Formula; Space group; Functional; Cell volume per atom [A^3/atom]; experiment
Pd₃Pb; I4/mmm; r²SCAN; 16.8; Pd3Pb (Pm-3m): volume 16.16 Å³/atom (diffraction)
KLu₂Au₃; P4/mmm; r²SCAN; 24.3; -
delafossite copper(I) aluminate; R3̄m; r²SCAN+rVV10; 9.8; volume 10.04 Å³/atom (diffraction)
LaPtH₃; I4/mcm; r²SCAN; 11.6; -
KBi₂O₂Cl₃; Cmcm; r²SCAN; 22.7; -
Cs₃AuTe₂; C2/c; r²SCAN+rVV10; 46.7; -
BaNi₉P₅; P6₃/mmc; r²SCAN; 13.1; -
KNa₂BP₂; C2/m; r²SCAN+rVV10; 24.9; -
AlB2-type ScB2; P6/mmm; r²SCAN; 10.1; volume 10.08 Å³/atom (diffraction)
La3O4Cl; P4/mmm; r²SCAN; 19.5; -
PbTeO3; P21/c; r²SCAN; 18.3; PbTeO3 (C2/c): volume 17.46 Å³/atom (295 K, diffraction)
Li₃Ge₄Br₁₁; C2/m; r²SCAN+D4; 27.7; -
CsGa₂H₇; R3̄; r²SCAN+rVV10; 17.3; -
Lu₃As₂Te; P3̄m1; r²SCAN+rVV10; 24.0; -
PdPtSn₂Se₂; P2₁; r²SCAN+rVV10; 20.8; -
Ga3Si5P2; R3m; r²SCAN; 20.5; -
CeP5; P21/m; r²SCAN; 21.2; -
SrCaHg₆; P6̄m2; r²SCAN; 26.0; -
ScOF; Imma; r²SCAN; 14.0; ScOF (P21/c): volume 11.46 Å³/atom (diffraction)
Li₂TcN₃; C2/m; r²SCAN; 9.2; -
Ru₂Ge₃; Pbcn; r²SCAN+rVV10; 15.1; volume 15.11 Å³/atom (diffraction)
La2Cu; Cmcm; r²SCAN; 30.1; -
YTcSi; P4/nmm; GGA-PBEsol; 19.4; -
K₂Na₂Li₂Te₅; Imm2; r²SCAN; 31.4; -